Calculated properties

Crystal; Symmetry; System; measured; Method; Remark; Result
paraelectric lithium metaniobate; R-3c; -; LiNbO3 (rhombohedral, R3c): formation enthalpy = -1342 kJ/mol (powder, 298 K, oxide melt solution calorimetry with thermochemical cycle); SevenNet-l3i5+D3(BJ) (machine-learned potential); -; energy of formation -2.48 eV per atom
BaSb2; P6/mmm; -; -; DFT (PBE); -; computed band gap 0.00 eV
B1 Ba1 Fe4; Pnma; -; -; DFT (PBE); -; computed gap between filled and empty bands at the mesh's k-points, which can be wider than the band gap (0 if under 0.1 eV) 0.00 eV
Cu1 Sc1 Te2; P3m1; +2% [11-20] uniaxial strain, lateral dimensions fixed; -; PET-OMat-S+D3(BJ) (machine-learned potential); without LO-TO splitting; top optical phonon 228 cm⁻¹
L12 lanthanum tristannide; Pm-3m; +2.25% axial strain in the [001] direction; -; PET-MAD-S 1.6 (machine-learned potential); -; "energy relative to the unstrained cell 1.849 meV/atom; uniaxial stress, positive in tension 0.893 GPa"
ordered W0.75Mo0.25O3; Pmm2; +1.5% axial strain in the [010] direction; -; r2SCAN meta-GGA; -; "energy relative to the unstrained cell 2.227 meV/atom; uniaxial stress, positive in tension 3.440 GPa"
Na4 O8 S1 Se1; F222; -2.4% axial strain in the [100] direction; -; DFT (PBEsol); -; "energy relative to the unstrained cell 1.514 meV/atom; uniaxial stress, positive in tension -1.540 GPa"
Ag2 Cu2 In3 Sn1; Pmm2; -; -; DFT (PBE); -; density of states within about 0.2 eV of the Fermi level 0.326 states/eV per atom
Pb1 S2 Se2 W1; P3m1; -; -; rev-vdW-DF2; -; density of states within about 0.2 eV of the Fermi level 0.607 states/eV per atom
N4 Nb2 Ta1 Ti1; P4/mmm; P = 4.5 GPa; -; DFT (PBEsol); -; volume 10.1 Å³ per atom
Al3 As1 N1 P1; P3m1; -; -; DFT (PBE); -; volume 18.0 Å³ per atom
Al2 As1 Ga1 Sb2; Imm2; under biaxial strain of +1% in the (001) plane; -; PBE+D3; -; computed smallest direct gap 0.515 eV
hexagonal boron nitride; -; under biaxial strain of -2.25% in the (0001) plane; unstrained BN (hexagonal, P63/mmc): band gap = 5.8 eV (298 K); GW (G₀W₀@PBE); -; computed band gap 5.16 eV
Cd5HgZn2Se8; P3m1; -; -; SevenNet-l3i5+D3(BJ) (machine-learned potential); -; elastic constant C44 10.65 GPa
Co1 Ni1 Si4; R-3m; under biaxial strain of +1% in the (0001) plane; -; PET-OMat-S (machine-learned potential); -; volume 13.1 Å³ per atom
ordered CdS0.5Se0.5; Cm; -; -; DFT (PBEsol); -; hole mass (harmonic mean over directions) 0.235 m_e
27R-carborundum; R3m; under biaxial strain of +1% in the (0001) plane; unstrained SiC (27-layer polytype, R3m): volume = 10.34 Å³/atom (diffraction); r2SCAN meta-GGA; -; volume 10.5 Å³ per atom
Li5Cl4Br; R-3m; -; -; DFT (PBEsol); -; volume 16.9 Å³ per atom
Ti2CN; R-3m; -2% biaxial strain in the (0001) plane; -; GFN1-xTB (tight binding); -; "energy relative to the unstrained cell 10.75 meV/atom; mean in-plane stress, positive in tension -9.646 GPa"
Nb1 O10 Ta1 V2; Pm; -; -; DFT (PBE); -; energy of formation -2.52 eV per atom
Al3 C5 Hf3; P6_3/mmc; P = 5 GPa; -; r2SCAN meta-GGA; -; density of states within about 0.4 eV of the Fermi level 0.074 states/eV per atom
Pb2SSe; R-3m; -1.5% uniaxial strain along [1-100], other dimensions held; -; DFT-LDA; -; "energy relative to the unstrained cell 2.117 meV/atom; uniaxial stress, positive in tension -1.627 GPa"
ordered Mg0.5Zn0.5O; Cm; -0.75% axial strain in the [100] direction; -; DFT (PBE); -; volume 12.2 Å³ per atom
HfNb2TiO8; Cmm2; +3% uniaxial strain along [001]; -; DFT (PBEsol); -; volume 11.7 Å³ per atom
A15 Zr3Sn; Pm-3n; -; -; LDA (VWN); -; density of states within about 0.2 eV of the Fermi level 1.423 states/eV per atom
Al1 Ga2 In2 Sb5; Imm2; -; -; PBE+D3(BJ); without LO-TO splitting; top optical phonon 311 cm⁻¹
ordered Hf0.75Ti0.25O2; Amm2; -; -; MS2; doubtful: it includes the strain energy of another functional's geometry; energy of formation -3.52 eV per atom
Cu4 Ga3 In1 O8; P-3m1; under biaxial strain of -1.5% in the (0001) plane; -; SevenNet-l3i5 (machine-learned potential); -; "energy relative to the unstrained cell 3.888 meV/atom; mean in-plane stress, positive in tension -3.519 GPa"
strontium acetylide-II; -; -3% axial strain in the [001] direction; -; PBE0@PBE; -; computed band gap 4.25 eV
ordered AlAs0.5Sb0.5; P4/mmm; -; -; r2SCAN meta-GGA; -; "lattice constant a 3.915 Å; lattice constant c 5.493 Å; density 4.944 g/cm³; mean distance to the nearest neighbour 2.746 Å; shortest distance from As to its first shell of neighbours 2.746 Å; longest distance from As to its first shell of neighbours 2.768 Å"
C1 Ge1 Pb1 Si1; Pm; under biaxial strain of +0.5% in the (001) plane; -; DFT (PBEsol); doubtful; density of states within about 0.2 eV of the Fermi level 0.212 states/eV per atom
ordered Mg0.375Zn0.625O; P3m1; ordering with P3m1 symmetry, 38% of pairs unlike; -; DFT (PBEsol); -; energy relative to the P3m1 order with 12% unlike pairs -3.035 meV/atom